Calculations on B3 MgSe with HSE06 yield a calculated energy band gap of 3.65 eV. When it is measured, the band gap is 4.05 eV (zinc blende, 300 K).
With HSE03, we obtain for TiMo2CN2 [I4mm] a calculated energy band gap of 0.00 eV.
With GW (G₀W₀@HSE06), we obtain for Cd2InAl3O8 [R-3m] (on the lattice of Zn2InAl3O8) a calculated energy band gap of 4.82 eV.
Calculations on LiO [P42/mnm] (+0.8% axial strain in the [100] direction) with DD-RSH-CAM yield a calculated energy band gap of 9.02 eV. As measured, unstrained LiO (P63/mmc) has an optical gap of 3.0 eV (powder, 295 K, UV/Vis diffuse reflectance).